{"compound": "alpha-SnS", "space_group": "Pnma", "observed": "volume = 24.19 Å³/atom (diffraction)", "method": "vdW-DF3-opt1", "remark": "doubtful: it relaxed to a cell whose proportions differ from the given one's by over 8%", "volume [Å³ per atom]": 24.2}
{"compound": "BaNiCu2", "space_group": "R-3m, no. 166", "method": "optB86b-vdW", "formation energy [eV per atom]": -0.04}
{"compound": "CsCdP", "space_group": "P-6m2, no. 187", "method": "DFT-PBEsol", "remark": "doubtful: the gap is so narrow that the bands may be inverted", "mean electron effective mass [electron masses]": 0.05}
{"compound": "TaVC2", "space_group": "Pmmn", "method": "rSCAN", "remark": "doubtful: it includes the strain energy of another functional's geometry", "formation energy [eV per atom]": -0.64}